Computed values

Q: What does PET-OMat-S (machine-learned potential) give for orthorhombic GaAl₃Sb₄ in Amm2?
A: The shear modulus (Hill average) is 28.64 GPa, the Young's modulus (Hill average) is 71.81 GPa, the Poisson's ratio (Hill average) is 0.254, the Vickers hardness (empirical estimate) is 4.325 GPa, the longitudinal speed of sound in a polycrystal is 4.448 km/s and the transverse speed of sound in a polycrystal is 2.556 km/s.

Task: estimate the MACE-MPA-0 (machine-learned potential) result for monoclinic Mg₅HgO₆ in P2/m.
Answer: shear modulus (Hill average) 71.72 GPa, Young's modulus (Hill average) 183.7 GPa, Poisson's ratio (Hill average) 0.280, longitudinal speed of sound in a polycrystal 6.535 km/s, transverse speed of sound in a polycrystal 3.610 km/s and elastic Debye temperature 546.7 K

Task: estimate the PET-OMAD-S (machine-learned potential) result for cubic RbH in Fm3̄m (at the lattice parameters of CsH).
Answer: shear modulus (Hill average) 6.80 GPa, Young's modulus (Hill average) 14.85 GPa, elastic constant C11 13.34 GPa, elastic constant C12 2.41 GPa, elastic constant C44 7.87 GPa and Poisson's ratio (Hill average) 0.091

Task: estimate the MACE-MPA-0+D3(BJ) (machine-learned potential) result for YSc2N3 in P-3m1.
Answer: shear modulus (Hill average) 152.1 GPa, Young's modulus (Hill average) 359.8 GPa, elastic constant C11 382.9 GPa, elastic constant C12 87.21 GPa, elastic constant C13 89.21 GPa and elastic constant C33 403.4 GPa

Q: What does PET-OMat-S+D3(BJ) (machine-learned potential) give for cubic Al₄SbAs₃ in P4̄3m?
A: The shear modulus (Hill average) is 34.99 GPa, the Young's modulus (Hill average) is 89.48 GPa, the elastic constant C11 is 98.10 GPa, the elastic constant C12 is 51.95 GPa and the elastic constant C44 is 46.27 GPa.

Task: estimate the DFT-PBE result for trigonal Cs₂TiF₆ in P3̄m1.
Answer: shear modulus (Hill average) 7.22 GPa, Young's modulus (Hill average) 19.06 GPa, elastic constant C11 37.29 GPa, elastic constant C12 15.77 GPa and elastic constant C13 9.78 GPa

Task: estimate the SevenNet-l3i5 (machine-learned potential) result for monoclinic CdMnSeTe in Cm.
Answer: shear modulus (Hill average) 11.53 GPa and Young's modulus (Hill average) 31.70 GPa

Q: What does MACE-MPA-0 (machine-learned potential) give for trigonal ScLaAl₂O₆ in P3̄m1?
A: The shear modulus (Hill average) is 63.41 GPa, the Young's modulus (Hill average) is 167.2 GPa, the elastic constant C11 is 192.2 GPa, the elastic constant C12 is 114.2 GPa, the elastic constant C13 is 134.7 GPa and the elastic constant C33 is 258.8 GPa.

As measured, RuO2 (Pa-3) has a C44 of 144 GPa (cubic Pa-3, Brillouin scattering).
Q: What does SevenNet-l3i5 (machine-learned potential) give for pyrite-type RuO₂?
A: The shear modulus (Hill average) is 92.71 GPa, the Young's modulus (Hill average) is 251.6 GPa, the elastic constant C11 is 394.0 GPa, the elastic constant C12 is 241.7 GPa, the elastic constant C44 is 105.8 GPa and the Poisson's ratio (Hill average) is 0.357.

Task: estimate the SevenNet-l3i5 (machine-learned potential) result for MgZnSc4O8 in F-43m.
Answer: shear modulus (Hill average) 67.78 GPa, Young's modulus (Hill average) 175.3 GPa, elastic constant C11 209.7 GPa, elastic constant C12 106.6 GPa, elastic constant C44 81.41 GPa and Poisson's ratio (Hill average) 0.293

Task: estimate the DFT-PBE result for cubic PtAg₂ in Fm3̄m (remark: doubtful: differences from other cells or methods may come from unequal k-meshes, smearings or other settings).
Answer: shear modulus (Hill average) 4.89 GPa, Young's modulus (Hill average) 14.43 GPa, elastic constant C11 97.88 GPa, elastic constant C12 89.71 GPa and elastic constant C44 5.52 GPa

Q: What does EAM (force field) give for trigonal Co₅Ni₂Cu in P3m1?
A: The shear modulus (Hill average) is 67.70 GPa, the Young's modulus (Hill average) is 179.1 GPa, the elastic constant C11 is 268.0 GPa, the elastic constant C12 is 143.2 GPa, the elastic constant C13 is 96.71 GPa and the elastic constant C33 is 304.9 GPa.

Task: estimate the PET-OMat-S (machine-learned potential) result for orthorhombic Pd₂CdAl₃ in Fmm2.
Answer: shear modulus (Hill average) 16.32 GPa and Young's modulus (Hill average) 46.07 GPa

Q: What does PET-MAD-S 1.6 (machine-learned potential) give for Hf2Ta3C5 in C2/m?
A: The shear modulus (Hill average) is 149.0 GPa, the Young's modulus (Hill average) is 371.1 GPa, the Poisson's ratio (Hill average) is 0.245, the longitudinal speed of sound in a polycrystal is 5.661 km/s, the transverse speed of sound in a polycrystal is 3.290 km/s and the elastic Debye temperature is 480.4 K.

As measured, AgBr (Fm-3m) has a shear modulus of 8.7 GPa (treated as isotropic solid), a Young's modulus of 24.7 GPa, a C11 of 56 GPa (single crystal, 298 K), a C12 of 33 GPa (single crystal, 293 K, ultrasonic) and a C44 of 7.28 GPa (rock salt, single crystal).
Q: What does PBE+D3 give for rock-salt AgBr?
A: The shear modulus (Hill average) is 9.41 GPa, the Young's modulus (Hill average) is 26.33 GPa, the elastic constant C11 is 66.66 GPa, the elastic constant C12 is 32.15 GPa and the elastic constant C44 is 6.11 GPa.

Q: What does DFT-PBEsol give for VTa2NbC4 in Pmm2?
A: The shear modulus (Hill average) is 224.7 GPa, the Young's modulus (Hill average) is 548.4 GPa, the Poisson's ratio (Hill average) is 0.221, the longitudinal speed of sound in a polycrystal is 7.569 km/s, the transverse speed of sound in a polycrystal is 4.532 km/s and the elastic Debye temperature is 681.6 K.

Measurements on PbTe (Fm-3m) find a shear modulus of 21.1 GPa (rock salt, ultrasonic sound velocity), a Young's modulus of 54.1 GPa (rock salt, ultrasonic sound velocity), a Poisson's ratio of 0.27 (cubic, polycrystal, 293 K, isotropic average from single-crystal data), a longitudinal speed of sound of 2910 m/s (300 K, ultrasonic pulse-echo), a transverse speed of sound of 1559 m/s and a Debye temperature of 127 K (NaCl type, 298 K, diffraction, X-ray Debye-Waller factors).
Task: estimate the PET-MAD-S 1.6 (machine-learned potential) result for PbTe in Fm-3m.
Answer: shear modulus (Hill average) 20.01 GPa, Young's modulus (Hill average) 51.14 GPa, Poisson's ratio (Hill average) 0.278, longitudinal speed of sound in a polycrystal 2.868 km/s, transverse speed of sound in a polycrystal 1.591 km/s and elastic Debye temperature 161.1 K

Q: What does DFT-PBE give for Na2TaNbO6 in Fm-3m?
A: The shear modulus (Hill average) is 107.0 GPa, the Young's modulus (Hill average) is 269.9 GPa and the energy relative to the P4mm structure is 3.82 meV/atom.

Experiment gives As (R-3m) a Young's modulus of 75.8 GPa.
Task: estimate the PET-MAD-S 1.6 (machine-learned potential) result for As in Pm-3m.
Answer: shear modulus (Hill average) 27.76 GPa, Young's modulus (Hill average) 73.89 GPa, elastic constant C11 159.1 GPa, elastic constant C12 29.66 GPa, elastic constant C44 14.45 GPa and Poisson's ratio (Hill average) 0.331

Q: What does PET-OMat-S (machine-learned potential) give for CuCoSe2 in P3m1 (remark: not the ground state)?
A: The shear modulus (Hill average) is 10.01 GPa, the Young's modulus (Hill average) is 28.37 GPa, the elastic constant C11 is 72.19 GPa, the elastic constant C12 is 56.23 GPa, the elastic constant C13 is 42.03 GPa and the elastic constant C33 is 90.79 GPa.

Task: estimate the PET-MAD-S 1.6 (machine-learned potential) result for orthorhombic TiNbN₂ in Pmm2.
Answer: shear modulus (Hill average) 214.1 GPa, Young's modulus (Hill average) 503.0 GPa, Poisson's ratio (Hill average) 0.174, longitudinal speed of sound in a polycrystal 8.913 km/s, transverse speed of sound in a polycrystal 5.597 km/s and elastic Debye temperature 844.6 K

Task: estimate the MACE-MPA-0 (machine-learned potential) result for cubic NaNdZr₂O₆ in Fm3̄m.
Answer: shear modulus (Hill average) 79.56 GPa, Young's modulus (Hill average) 206.1 GPa, elastic constant C11 337.5 GPa, elastic constant C12 82.74 GPa, elastic constant C44 57.49 GPa and Poisson's ratio (Hill average) 0.295

Measurements on SiC (P63mc) find a Young's modulus of 480 GPa (4H, single crystal, 298 K, p-type layer, doubly-clamped beams, resonant beam frequency), a C11 of 502 GPa (hexagonal (4H, 6H), single crystal, one value given for both 4H and 6H), a C12 of 95 GPa (hexagonal (4H, 6H), single crystal, one value given for both 4H and 6H), a C13 of 52 GPa (4H, 300 K) and a C33 of 553 GPa (4H, 300 K). Measurements on SiC (alpha, P63mc) find a shear modulus of 186 GPa (293 K).
Task: estimate the GFN1-xTB (tight binding) result for 4H-SiC.
Answer: shear modulus (Hill average) 135.0 GPa, Young's modulus (Hill average) 331.8 GPa, elastic constant C11 398.6 GPa, elastic constant C12 124.5 GPa, elastic constant C13 83.28 GPa and elastic constant C33 454.8 GPa

Task: estimate the DFT-PBE result for cubic Pb₂HfTiO₆ in Fm3̄m (remark: doubtful).
Answer: shear modulus (Hill average) 28.24 GPa, Young's modulus (Hill average) 80.26 GPa, elastic constant C44 8.15 GPa and Poisson's ratio (Hill average) 0.421

Task: estimate the PET-OMat-S (machine-learned potential) result for rhombohedral ScTaPd₂Ge₂ in R3m.
Answer: shear modulus (Hill average) 42.22 GPa, Young's modulus (Hill average) 114.3 GPa, elastic constant C11 201.4 GPa, elastic constant C12 102.1 GPa, elastic constant C13 88.72 GPa and elastic constant C33 211.7 GPa

Task: estimate the DFT-r2SCAN result for trigonal Hg₂SSe in P3m1.
Answer: shear modulus (Hill average) 13.84 GPa, Young's modulus (Hill average) 38.21 GPa, elastic constant C11 72.60 GPa, elastic constant C12 46.63 GPa, elastic constant C13 38.71 GPa and elastic constant C33 86.04 GPa

As measured, LiH (Fm-3m) has a shear modulus of 35.6 GPa (polycrystal, 298 K, 7Li isotope, ultrasound), a Young's modulus of 77.6 GPa (powder, ultrasonic pulse-echo), a C11 of 67.2 GPa (B1, single crystal, 298 K), a C12 of 14.9 GPa (298 K, adiabatic, 7Li isotope) and a C44 of 42.4 GPa (single crystal, ultrasonic sound velocity).
Task: estimate the DFT-r2SCAN result for LiH in Fm-3m.
Answer: shear modulus (Hill average) 47.38 GPa, Young's modulus (Hill average) 101.3 GPa, elastic constant C11 90.25 GPa, elastic constant C12 13.56 GPa and elastic constant C44 54.57 GPa

Q: What does MACE-MPA-0 (machine-learned potential) give for HfTaSi2 in Pmmm?
A: The shear modulus (Hill average) is 54.15 GPa, the Young's modulus (Hill average) is 144.3 GPa, the Poisson's ratio (Hill average) is 0.333, the longitudinal speed of sound in a polycrystal is 4.554 km/s, the transverse speed of sound in a polycrystal is 2.281 km/s and the elastic Debye temperature is 298.8 K.

Task: estimate the DFT-PBE result for monoclinic RuAs₄ in P2₁/c.
Answer: shear modulus (Hill average) 65.66 GPa, Young's modulus (Hill average) 164.2 GPa, Poisson's ratio (Hill average) 0.251, longitudinal speed of sound in a polycrystal 5.350 km/s, transverse speed of sound in a polycrystal 3.087 km/s and elastic Debye temperature 380.3 K

Task: estimate the MACE-MPA-0 (machine-learned potential) result for rhombohedral InAg₇O₄ in R3̄m (remark: doubtful: it relaxed to a cell whose proportions differ from the given one's by over 8%).
Answer: shear modulus (Hill average) 0.99 GPa, Young's modulus (Hill average) 2.95 GPa, elastic constant C11 41.98 GPa, elastic constant C12 40.00 GPa, elastic constant C13 48.80 GPa and elastic constant C33 61.36 GPa

Q: What does MACE-MPA-0 (machine-learned potential) give for monoclinic Ir₄GeSi₃ in Pm?
A: The shear modulus (Hill average) is 90.95 GPa and the Young's modulus (Hill average) is 235.4 GPa.

Q: What does SevenNet-l3i5 (machine-learned potential) give for tetragonal Ag₃Au₅ in I4/mmm?
A: The shear modulus (Hill average) is 16.05 GPa, the Young's modulus (Hill average) is 46.10 GPa, the elastic constant C11 is 142.2 GPa, the elastic constant C12 is 105.2 GPa, the elastic constant C13 is 110.7 GPa and the elastic constant C33 is 139.1 GPa.